Calculated properties

When orthorhombic SbSBr in Pnma, no. 62 (lattice parameters and atomic positions from r2SCAN+rVV10) is calculated with G0W0@r²SCAN, plus r²SCAN's shift by spin-orbit coupling, the theoretical least direct gap is 2.73 eV. Experiment gives it a band gap of 2.22 eV (SbSI type).

When AgBiP2S6 in P-1 is calculated with r²SCAN (remark: it relaxed far from the starting structure), the theoretical least direct gap is 1.59 eV. Experimentally, it has a band gap of 1.7 eV (powder, 295 K, diffuse reflectance).

When orthorhombic La3LuSe6 in Pnnm, no. 58 (lattice parameters and atomic positions from r2SCAN+rVV10) is calculated with LC-ωPBE, the theoretical least direct gap is 5.37 eV. Experimentally, it has a band gap of 1.26 eV (powder, diffuse reflectance).

When trigonal PtSe2 in P-3m1, no. 164 (structure from r2SCAN relaxation) is calculated with CAM-B3LYP, the theoretical least direct gap is 3.65 eV.

We ran r²SCANh on cubic Be2C in Fm-3m, no. 225 and found that its theoretical least direct gap is 5.25 eV.

We ran CAM-B3LYP on hexagonal Li3N in P6/mmm, no. 191 (structure from r2SCAN relaxation) and found that its theoretical least direct gap is 5.25 eV.

We ran PBE0 on monoclinic Bi4O3(BO3)2 in P21/c, no. 14 and found that its theoretical least direct gap is 4.80 eV. Measurements on it find a band gap of 3.02 eV.

We ran an optimally tuned hybrid with spin-orbit coupling on monoclinic KBaB5O9 in P21/c, no. 14 (structure from r2SCAN relaxation) and found that its theoretical least direct gap is 8.83 eV.

We ran DD-RSH-CAM with spin-orbit coupling on β-KBiSe2 (lattice parameters and atomic positions from r2SCAN+rVV10) and found that its theoretical least direct gap is 1.70 eV. When KBiSe2 (alloy, Fm-3m) is measured, the band gap is 0.84 eV (diffuse reflectance).

We ran an optimally tuned hybrid with spin-orbit coupling on β-SrCN2 (structure from r2SCAN relaxation) and found that its theoretical least direct gap is 6.85 eV.

We ran G0W0@HSE06 on chalcopyrite CdSnP2 in I-42d, no. 122 (lattice parameters and atomic positions from r2SCAN+rVV10) and found that its theoretical least direct gap is 1.33 eV. Experiment gives CdSnP2 (I-42d) a band gap of 1.2 eV.

When cubic Hf3N4 in I-43d, no. 220 is calculated with HSE06, corrected for spin-orbit coupling, the theoretical least direct gap is 1.83 eV. Experiment gives it a band gap of 1.8 eV (cubic Th3P4 type, nearly direct; spectroscopy combined with theory, soft X-ray spectroscopy).

When orthorhombic Gd4GaSbS9 in Aea2, no. 41 (structure from r2SCAN relaxation) is calculated with r²SCANh, the theoretical least direct gap is 3.20 eV. When it is measured, the band gap is 2.41 eV (orthorhombic).

We ran G0W0@r²SCAN, plus r²SCAN's shift by spin-orbit coupling on lorandite (TlAsS2) (lattice parameters and atomic positions from r2SCAN+rVV10) and found that its theoretical least direct gap is 2.62 eV. In the lab, it shows a band gap of 1.8 eV (lorandite).

When Sr2(VO)3(SeO3)5 in Pnma is calculated with HSEsol, the theoretical least direct gap is 3.91 eV.

When CaI2 in P-3m1 is calculated with r²SCAN0, the theoretical least direct gap is 6.33 eV.

When K3Ta2AsSe11 in Cc is calculated with HSEsol, the theoretical least direct gap is 2.02 eV.

When Bi2I4O13 in P212121 (on the r2SCAN structure) is calculated with G0W0@HSE06, the theoretical least direct gap is 5.42 eV.

We ran BLYP on tetragonal NaInTe2 in I4/mcm, no. 140 and found that its theoretical least direct gap is 0.74 eV.

We ran PBE0 on CdI2-type SnSe2 and found that its theoretical least direct gap is 2.54 eV. As measured, SnSe2 (P-3m1) has a smallest direct gap of 1.62 eV (CdI2 type (C6), direct transition, optical absorption).

We ran r²SCAN0 on orthorhombic Cu3PS4 in Pmn21, no. 31 and found that its theoretical least direct gap is 3.54 eV.

When orthorhombic CsTmCdTe3 in Cmcm, no. 63 (lattice parameters and atomic positions from r2SCAN+rVV10) is calculated with HSE (remark: 4f levels left out), the theoretical least direct gap is 2.27 eV. Measurements on it find a band gap of 2.01 eV (orthorhombic).

When Mn2SiO4 in Pnma is calculated with r²SCAN0, the theoretical least direct gap is 5.05 eV.

When CaAlSiN3 in Cc (on the r2SCAN structure) is calculated with mBJ, the theoretical least direct gap is 4.56 eV. In the lab, CaAlSiN3 (alloy, Cmc21) shows a band gap of 5.0 eV.